r²SCAN gives ThAuIn (F-43m) a computed band gap of 0.27 eV. r²SCAN0 gives CsBrO3 (R3m) an energy of formation of -0.62 eV per atom. Experimentally, it has a formation enthalpy of -374.5 kJ/mol (single crystal, 298 K). PET-OMat gives wolframite-type MoNiO4 (temperature: 1200) a mean linear thermal expansion from 300 K to 1200 K in dynamics under a universal potential of 13.5 10⁻⁶/K and a largest less least expansion among the cell's axes, from 300 K to 1200 K, in dynamics under a universal potential of 2.8 10⁻⁶/K. HSE gives Fe2Cr3O8 (C2/m) a volume of 11.0 Å³ per atom. r²SCAN+U gives CoO (P-3m1) a computed band gap of 0.00 eV. GGA-PBE predicts that orthorhombic CoHoO3 has a volume of 10.4 Å³ per atom. Experimentally, it has a volume of 10.27 Å³/atom (diffraction). r²SCAN+rVV10 predicts that Hg4CsP3 (P4/mmm) has a density of 8.25 g/cm³, a cohesive energy of 1.74 eV/atom and a states at Fermi level of 0.202 per eV per atom. HSE predicts that AuLi2P (Pnma) has a computed least direct gap of 1.28 eV and a density of 5.66 g/cm³.